Calculations on Al₃GaO₆ (Cm, No. 8) (ε_biax = +4.5% in the (010) plane) with r2SCAN meta-GGA (remark: without LO-TO splitting) yield a highest Γ-point phonon frequency of 759 1/cm. With DFT (PBEsol), we obtain for GaAlO₃ (R3m, No. 160) (biaxially strained by +2% in the (0001) plane, cell otherwise fixed) a hole conductivity effective mass (directional harmonic mean) of 0.697 m_e, a strain energy of 12.51 meV/atom and a mean biaxial stress (tension positive) of 10.29 GPa. With DFT-LDA, we obtain for Pb₃Ge₂Se₅ (R-3m, No. 166) a heat of formation of -0.4 eV per atom. With DFT (PBEsol), we obtain for an isolated sheet of CoC₂N₂S₂ (uniaxial ΔL/L_0 = +6% along the in-plane direction orthogonal to a shortest lattice vector) a total magnetic moment per atom of 0.1 μB per atom. Calculations on BaMnS₃ (P6₃/mmc, No. 194) with DFT (PBE) yield a calculated E_gap of 0.0 eV. Calculations on NaScHf2O6 (Pmm2) (at 3 GPa) with DFT (PBEsol) yield a calculated direct band gap of 3.506 eV. Calculations on InAlP₂ (R3m, No. 160) (uniaxial strain ε = +2.4% along [11-20]) with r2SCAN+rVV10 yield a hole conductivity effective mass (directional harmonic mean) of 0.288 m_e, a strain energy of 4.335 meV/atom and a stress along the uniaxial loading direction (positive for tension) of 2.508 GPa. Calculations on Cu₆GaSn (Pmm2, No. 25) (ε_biax = -1.6% in the (001) plane) with DFT (PBEsol) (remark: doubtful: the k-mesh, or the interpolation on it, may be too coarse) yield an electronic DOS in a window of about ±0.2 eV centered on the Fermi energy of 0.275 states/eV per atom. With MACE-MPA-0 (machine-learned potential), we obtain for KAlTe₂ (I4/mcm, No. 140) (ε_biax = -2% in the (001) plane) a strain energy of 2.936 meV/atom and a mean biaxial stress (tension positive) of -0.731 GPa. Calculations on ZnPbO2 (P4mm) (-0.8% uniaxial strain along [110]) with vdW-DF-cx (remark: doubtful: it relaxed to a cell whose proportions differ from the given one's by over 8%) yield a strain energy of 0.554 meV/atom and a stress along the uniaxial loading direction (positive for tension) of -1.496 GPa. Calculations on MnFeNi2 (I-4m2) with DFT (PBE) yield an a-axis lattice constant of 3.553 Å, a c of 7.484 Å, a crystallographic density D_x of 8.023 g/cm3 and a mean NN distance of 2.512 Å. With r2SCAN meta-GGA, we obtain for TiZr₃O₈ (P2/m, No. 10) a calculated direct band gap of 2.839 eV. Calculations on Ba3Ti2ZrO9 (Cmmm) (-0.8% biaxial strain in the (001) plane) with r2SCAN meta-GGA yield a maximum distance from Ti to its first-shell neighbors of 2.055 Å and a lattice strain perpendicular to the (001) planes of 0.528 %. With DFT (PBE), we obtain for Au2PbS3 (Cc) (+0.5% uniaxial strain along [010]) a calculated direct band gap of 0.317 eV. Calculations on TiSi₂O₆ (C2, No. 5) with SCAN yield a calculated E_gap of 4.8 eV. Calculations on WMoSe₄ (P-3m1, No. 164) (ε_biax = +0.5% in the (0001) plane) with PBE+D3(BJ) yield a hole conductivity effective mass (directional harmonic mean) of 0.896 m_e, a strain energy of 0.572 meV/atom and a mean biaxial stress (tension positive) of 1.118 GPa. Calculations on VFeGe (P-62m, No. 189) with PET-OMat-S (machine-learned potential) yield a Voigt–Reuss–Hill shear modulus of 78.48 GPa, a Hill-averaged Young's modulus of 201.9 GPa, a c11 of 249.7 GPa, a c12 of 98.94 GPa, a c13 of 127.2 GPa and a c33 of 211.7 GPa. With DFT (PBEsol), we obtain for La2NiTiO6 (P4/mmm) a total magnetic moment per atom of 0.1 μB per atom. With PET-OMAD-S (machine-learned potential), we obtain for rock-salt LiCl (Fm-3m) (+2% biaxial strain in the (110) plane) a frequency of the lowest Γ-point optical mode (negative values denote imaginary frequencies) of 159.1 1/cm. With PET-OMat-S (machine-learned potential), we obtain for Co2Cu (I4/mcm) a frequency of the lowest Γ-point optical mode (negative values denote imaginary frequencies) of -43.31 1/cm. Calculations on LuNbO4 (P2/c) (+0.75% biaxial strain in the (001) plane) with r2SCAN meta-GGA yield a volume of 12 Å3/atom. With PBE0@PBE, we obtain for a sheet of SnGeS2 (on the lattice of SnGeSe2) a valence band maximum below the vacuum level of 6.0 eV. With DFT (PBEsol), we obtain for Ge₃Si₅C₄ (P3m1, No. 156) a heat of formation of 0.7 eV per atom. Calculations on Pd₂AuIn (Fm-3m, No. 225) (under 10 GPa pressure) with DFT (PBE) yield a calculated E_gap of 0.0 eV. Calculations on stishovite (silica) (P4₂/mnm, No. 136) with DFT-LDA yield a compression modulus of 313 GPa. Experimentally, SiO2 (P42/mnm) has a bulk modulus of 316 GPa (stishovite, adiabatic). With DFT (PBE), we obtain for Pb₂ZrSnO₆ (P4/mmm, No. 123) a volume of 15 Å3/atom. Calculations on hcp cobalt (P6₃/mmc, No. 194) (ε_biax = -1% in the (0001) plane) with MACE-MPA-0 (machine-learned potential) yield a volume of 11 Å3/atom. Experimentally, unstrained Co (P63/mmc) has a volume of 11.08 Å³/atom (diffraction). Calculations on hcp copper (P6₃/mmc, No. 194) (biaxially strained by +2.4% in the (11-20) plane, cell otherwise fixed) with DFT (PBEsol) yield a frequency of the lowest Γ-point optical mode (negative values denote imaginary frequencies) of 98.77 1/cm. With HSE06@PBE, we obtain for Hf3S4Se2 (P-3m1) (+0.5% biaxial strain in the (0001) plane) a calculated E_gap of 1.4 eV. With DFT (PBEsol), we obtain for HfZrW₂Mo₂ (Imm2, No. 44) (ε_biax = +1.5% in the (001) plane) a volume of 18 Å3/atom. Calculations on Cd₂ZnS₂Se (P3m1, No. 156) with HSE06@PBE yield a calculated direct band gap of 1.431 eV. Calculations on W₃MoO₁₂ (P4, No. 75) (ε_biax = -3% in the (100) plane) with DFT (PBEsol) yield a volume of 13 Å3/atom.